Computed values

[HSEsol] LuWO4 [P2/c], at 5 GPa: average volume per atom = 11.2 Å³/atom
[DFT (LDA)] ZrHfMg2N4 [P2/m]: average volume per atom = 10.9 Å³/atom
[DFT-PBEsol] Ta2WNi [P4/mmm]: average volume per atom = 15.4 Å³/atom
[DFT-HSE06] Ru5CoWTa [Immm]: average volume per atom = 13.7 Å³/atom
[N12] AlGa3Sr2 [Cm]: average volume per atom = 22.7 Å³/atom
[GFN1-xTB (tight binding)] TiSi4C5 [I-4], under biaxial strain of +1.2% in the (001) plane: average volume per atom = 11.5 Å³/atom
[DFT-PBEsol] L12 Rh3Zr: average volume per atom = 14.9 Å³/atom [lab value: volume = 15.06 Å³/atom (diffraction)]
[SevenNet-0 (machine-learned potential)] MgZn3Se2Te2 [P3m1], -2.4% biaxial strain in the (0001) plane: average volume per atom = 26.8 Å³/atom
[DFT-HSE06] Ag3ZnPt4La2 [C222]: average volume per atom = 20.6 Å³/atom
[optB88-vdW] Sn2Cr [I4/mmm]: average volume per atom = 19.2 Å³/atom [lab value: Sn2Cr (Fddd): volume = 19.68 Å³/atom (diffraction)]
[DFT-HSE06] InAl2P2As [I-4m2], -3% biaxial strain in the (110) plane: average volume per atom = 22.1 Å³/atom
[PET-MAD-S 1.6+D3(BJ) (machine-learned potential)] GaBP2 [R3m]: average volume per atom = 15.5 Å³/atom
[MACE-MPA-0 (machine-learned potential)] NiIrLa [Imma]: average volume per atom = 18.0 Å³/atom
[DFT-PBEsol] In2LuBa [P4/mmm]: average volume per atom = 29.5 Å³/atom
[PET-OMat-S (machine-learned potential)] TaVMoCu [F-43m]: average volume per atom = 15.0 Å³/atom
[DFT-r2SCAN] Sn2Cu [Fm-3m]: average volume per atom = 22.1 Å³/atom
[SCAN+rVV10] AlAgTe2 [Pmn21], under biaxial strain of -1.6% in the (100) plane: average volume per atom = 29.6 Å³/atom [lab value: unstrained AlAgTe2 (I-42d): volume = 29.31 Å³/atom (diffraction)]
[PET-MAD-S 1.6 (machine-learned potential)] InNb2C [R3m]: average volume per atom = 15.8 Å³/atom
[vdW-DF3-opt1] Cu3RhHf2 [P4mm], at a pressure of 4 GPa: average volume per atom = 14.6 Å³/atom
[TM] InAl2P3 [P6322], under biaxial strain of -2.4% in the (10-10) plane: average volume per atom = 17.0 Å³/atom
[DFT-r2SCAN] ZrRb2ClI3Br2 [Cm], +2% [001] uniaxial strain: average volume per atom = 39.6 Å³/atom
[vdW-DF3-opt2] ZnScMg2 [F-43m]: average volume per atom = 19.3 Å³/atom
[HSE06+D3] Zn2SCl2 [P-3m1]: average volume per atom = 19.4 Å³/atom
[HISS] Cd4SSe2Te [R3m], -1% biaxial strain in the (10-10) plane: average volume per atom = 28.8 Å³/atom
[DFT-PBEsol] Zn3CaMgO5 [Imm2]: average volume per atom = 12.8 Å³/atom
[r2SCAN+D3(BJ)] ZrAg2Cl6 [R-3], under biaxial strain of +2% in the (0001) plane: average volume per atom = 24.9 Å³/atom
[PET-MAD-S 1.6+D3(BJ) (machine-learned potential)] CaSr2BaTe4 [P2/m]: average volume per atom = 37.1 Å³/atom
[rVV10] As2Se3 [P-3m1]: average volume per atom = 24.6 Å³/atom [lab value: As2Se3 (P21/c): volume = 25.62 Å³/atom (diffraction)]
[WC] Li3OI [Pm-3m]: average volume per atom = 14.2 Å³/atom
[DFT-r2SCAN] NiSr2BaO4 [C2/c], at a pressure of 2.5 GPa: average volume per atom = 16.0 Å³/atom
[HISS] ZnNi2Au [I-4m2]: average volume per atom = 12.8 Å³/atom
[MS-PBEl] chalcopyrite TlAgSe2: average volume per atom = 29.6 Å³/atom [lab value: TlAgSe2 (P-31m): volume = 28.01 Å³/atom (diffraction)]